Calculated properties

## TlGaSeTe (P6$_3$mc)
PBE+D3+SOC results
theoretical E$_g$: 0.00 eV

## SnSSe (Imma), (110) slab, film thickness 5.3 Å
DFT-PBEsol results
theoretical E$_g$: 0.98 eV
experiment: SnSSe (alloy, P-3m1): band gap = 1.59 eV (nanostructure, diffuse reflectance)

## Ca$_2$HfSnO$_6$ (I4/m)
PBE0 results
theoretical E$_g$: 6.64 eV

## cubic CdTe, (110) slab, film thickness 16.1 Å
PBE0@PBE results
theoretical E$_g$: 2.57 eV
experiment: bulk CdTe (F-43m): band gap = 1.44 eV (298 K)

## Te$_8$Se (C2), (100) slab, film thickness 3.7 Å
HSE06@PBE results
theoretical E$_g$: 1.63 eV

## In$_2$GaAl$_3$P$_6$ (Cm)
rev-vdW-DF2 results
theoretical E$_g$: 1.47 eV

## BaCl$_2$, (001) surface slab, thickness of about 9 Å, with substitution of the outermost Cl by Br
DFT (LDA) results
theoretical E$_g$: 4.93 eV

## ordered Si$_{0.75}$Ge$_{0.25}$O$_2$ (P3)
r2SCANh results
theoretical E$_g$: 6.00 eV

## alpha-BeO
PBE0@PBE results
theoretical E$_g$: 10.21 eV
experiment: band gap = 10.2 eV (bromellite)

## ZrTiNiSi3 (Amm2)
DFT-PBEsol results
theoretical E$_g$: 0.00 eV

## Ti$_2$AlSi$_3$ (Amm2), (010) slab, film thickness 3.6 Å
DFT-PBEsol results
theoretical E$_g$: 0.00 eV

## YSc$_7$In$_4$N$_{12}$ (I4mm)
HSEsol results
theoretical E$_g$: 1.35 eV

## InAl$_2$PAs$_2$ (Cm)
HSE06@PBE results
theoretical E$_g$: 1.93 eV

## GaAlO$_3$, (0001) surface slab, thickness of about 9 Å, with substitution of the outermost Ga by Bi
HSE06@PBE results
theoretical E$_g$: 4.73 eV

## ordered Ge$_{0.5}$Si$_{0.5}$O$_2$ (Cmmm), (100) slab, film thickness 12.3 Å
HSE06@PBE results
theoretical E$_g$: 4.46 eV

## MgO (P4$_2$/mnm)
HSE06@PBE results
theoretical E$_g$: 4.93 eV
experiment: MgO (Fm-3m): band gap = 7.8 eV (direct)

## sudovikovite (PtSe$_2$), 2D slab, thickness of 2 layers
DFT-r2SCAN results
theoretical E$_g$: 0.49 eV
experiment: PtSe2 (1T trilayer, P-3m1): band gap = 0.0 eV (few layers, film, 3 layers, 20 K, scanning tunneling spectroscopy)

## O1-NiO2 (P-3m1), sheet, 3 layers
DFT-HSE06 results
theoretical E$_g$: 2.38 eV

## polar orthorhombic ZrO$_2$
DFT (LDA) results
theoretical E$_g$: 3.67 eV
experiment: ZrO2 (monoclinic, P21/c): band gap = 5.83 eV (direct)

## TiGe$_3$O$_8$ (P3m1)
DFT-HSE06 results
theoretical E$_g$: 5.13 eV

## HfSnO$_4$ (Cmmm)
LAK results
theoretical E$_g$: 3.50 eV

## RuFe, (110) film, about 8 Å thick
PBE+rVV10L results
theoretical E$_g$: 0.00 eV

## orthorhombic PbCl$_2$, (010) slab, film thickness 4.5 Å
DFT-PBEsol results
theoretical E$_g$: 3.14 eV
experiment: bulk PbCl2 (orthorhombic, Pnma): band gap = 4.88 eV (298 K)

## Nb$_2$SnS (Imm2), (010) slab, film thickness 5.3 Å
DFT-PBEsol results
theoretical E$_g$: 0.00 eV

## Nb$_2$O$_5$ (P2/m)
DFT-PBE results
theoretical E$_g$: 1.52 eV
experiment: band gap = 3.1 eV (monoclinic, powder, diffuse reflectance spectroscopy)

## Ba$_2$AlTaO$_6$ (P4/mmm)
DFT-PBEsol results
theoretical E$_g$: 0.88 eV

## SrBaIrO$_4$ (I4mm)
DFT-PBE results
theoretical E$_g$: 0.00 eV

## SnSi5 (P3m1), (11-20) surface, 8.0 Å film, hydrogen-capped
GLLB-SC results
theoretical E$_g$: 1.92 eV

## Sb$_2$Se$_2$Te (C2/m)
GW (G0W0@PBE) results
theoretical E$_g$: 0.31 eV

## ordered HgSe$_{0.75}$S$_{0.25}$ (P-43m)
PBEsol0 results
theoretical E$_g$: 0.83 eV

## ScInN2 (P2/m)
B3LYP results
theoretical E$_g$: 3.09 eV

## ordered In$_{0.2}$Ga$_{0.8}$As$_{0.8}$P$_{0.2}$ (I-4)
DFT-PBEsol results
theoretical E$_g$: 0.48 eV